formula; space group; system; experiment; functional; remark; result
Zr₂N₂O; I4/mmm; -; -; HISS; -; calculated smallest valence-to-conduction band gap at the same k-point 3.719 eV
Cs₂BiF₆; P3̄m1; -; -; PET-MAD-S 1.6 (machine-learned potential); -; mean atomic volume 20 Å³ per atom
Sr₂PAt; R3̄m; -; -; B1WC; -; "calculated largest Eg near the Fermi energy 2.229 eV; calculated E_gap (HOMO-LUMO) 2.229 eV"
Pd3Tl2Se2; R-3m; P substituting for Se, 1 in 8; -; LAK; doubtful: it includes the strain energy of another functional's geometry; substitution energy 0.8 eV
L12 Cu₃Al; -; -; -; PET-OMAD-S (machine-learned potential); -; mean atomic volume 12 Å³ per atom
Ca₂CdI₆; C2/m; -; -; TASK; -; "calculated largest Eg near the Fermi energy 3.725 eV; calculated E_gap (HOMO-LUMO) 3.725 eV"
RbMgIrCl₆; P312; -; -; hybrid DFT (HSE06); -; "lattice parameter a 6.326 angstrom; unit-cell parameter c 7.459 angstrom; crystallographic density Dx 3.306 g cm⁻³; mean nearest-neighbor separation 2.475 angstrom; minimum atomic pair distance r_min 2.351 angstrom"
Mn2CoSi; I4/mmm; neutral Co vacancy, 32-atom cell; -; DFT (r2SCAN); -; "average outward movement of the atoms coordinating the defect site -0.131 angstrom; greatest distance moved by any host atom 0.198 angstrom"
K₂Li₂ThS₄; C2/m; P_S (next to 1 Li), 1 in every 16 substituted; -; r²SCAN+rVV10; -; "total spin moment per cell 1 μB; highest spin magnetic moment among all atomic sites 0.496 μB"
Ga₄NP₂As; P4̄m2; Si_As, 1 in every 4 substituted; -; hybrid DFT (HSE06); -; "calculated E_gap (HOMO-LUMO) 0.000 eV; highest spin magnetic moment among all atomic sites 0.169 μB"
Ti₂Mo₂CN₃; P3m1; -; -; hybrid DFT (HSE06); -; "near-Fermi-level density of states (DOS, window half-width ≈ 0.4 eV) 0.242 states/eV per atom; degree of spin polarisation around EF 5.09 %; highest spin magnetic moment among all atomic sites 0.367 μB"
CrB-type HfAl; -; -; -; PET-OMat-S (machine-learned potential); -; mean atomic volume 19 Å³ per atom
Al₂B₄SbPAs₄; Cm; -; -; hybrid DFT (HSE06); -; calculated bandgap energy 0.8 eV
La₂Ag₃Cu₂; C2/m; neutral V_La, 28 atoms per supercell; -; DFT (r2SCAN); -; "average outward movement of the atoms coordinating the defect site -0.073 angstrom; greatest distance moved by any host atom 0.298 angstrom"
Zr₃NiIrPdAl₃; P6̄; -; -; DFT (PBEsol); -; mean atomic volume 17 Å³ per atom
ordered ZrSnS₃.₅Se₀.₅; Pm; 2D form, 2L; -; PET-MAD-S 1.6+D3(BJ) (machine-learned potential); -; cleavage energy Ecl 0.3 J/m^2
TiSn₄S₂Se₈; P3m1; neutral S_Se (site 2 of 8), 60-atom supercell, elemental reference states; -; r²SCAN+D3(BJ); doubtful: the cells may differ in a second way, such as a distortion that only some of them made, so their differences needn't come from the stated change; defect formation energy -0.3 eV
SrZrTeO₆; P312; neutral V_O, 27 atoms per supercell; -; DFT (r2SCAN); -; "average outward movement of the atoms coordinating the defect site 0.076 angstrom; greatest distance moved by any host atom 0.365 angstrom"
Y₃Sc₂InN₆; Pmm2; -; -; DFT (r2SCAN); -; enthalpy of formation -1.7 eV atom⁻¹
InGe₃; I4/mmm; -; -; DFT (r2SCAN); -; enthalpy of formation 0.4 eV atom⁻¹
Ti₂Pd₃Te₈Se₂; P3m1; neutral V_Te (site 8 of 8), 45-atom supercell, elemental reference states; -; MACE-MPA-0 (machine-learned potential); doubtful: it includes the strain energy of another functional's geometry; defect formation energy 1.3 eV
NbTi₂Si₃C₆; P3m1; neutral V_Nb, 48 atoms per supercell; -; DFT (r2SCAN); -; "average outward movement of the atoms coordinating the defect site 0.053 angstrom; greatest distance moved by any host atom 0.133 angstrom"
Ag₂ZnIn; I4/mmm; (100) facet, film thickness 8.3 Å; -; hybrid DFT (HSE06); doubtful: it includes the strain energy of another functional's geometry; γ_surf 0.8 J/m^2
Ti4CoCu3; I4mm; (100) surface, 4.3 Å film; -; DFT (LDA); -; work function Φ 4.3 eV
Y₂Sc₃In₂N₇; R3m; O_N (site 3 of 7), 1 in every 21 substituted; -; optB88-vdW; doubtful: it includes the strain energy of another functional's geometry; substitution energy -2.7 eV
ordered In₀.₂₅Ga₀.₇₅N; I4̄2m; (100) facet, film thickness 4.6 Å; In0.25Ga0.75N (alloy, wurtzite, P63mc): band gap 2.71 eV (film, spectroscopic ellipsometry); DFT (r2SCAN); -; calculated bandgap energy 0.8 eV
MnGaGe; I4/mmm; (100) facet, film thickness 7.8 Å; -; hybrid DFT (HSE06); doubtful: it includes the strain energy of another functional's geometry; γ_surf 0.8 J/m^2
Y2NiGe; P21/m; (010) surface, 4.1 Å film; -; r²SCAN+rVV10; -; ionization potential 3.1 eV
RuCo2PtAl4; R-3m; neutral Al-on-Pt antisite, 32-atom cell; -; mBEEF; -; near-Fermi-level density of states (DOS, window half-width ≈ 0.4 eV) 0.369 states/eV per atom
Sc3HfC2Sb2; P3m1; Zr substituting for Sc (site 2 of 3), 1 in 12; -; DFT (LDA); doubtful: it includes the strain energy of another functional's geometry; substitution energy -0.2 eV
Sc₂PdAu; P4/mmm; Zr_Sc, 1 in every 16 substituted; -; hybrid DFT (HSE06); -; near-Fermi-level density of states (DOS, window half-width ≈ 0.4 eV) 0.541 states/eV per atom
Au₂Cu₃InSn₆; R3̄; -; -; rev-vdW-DF2; -; near-Fermi-level density of states (DOS, window half-width ≈ 0.4 eV) 0.383 states/eV per atom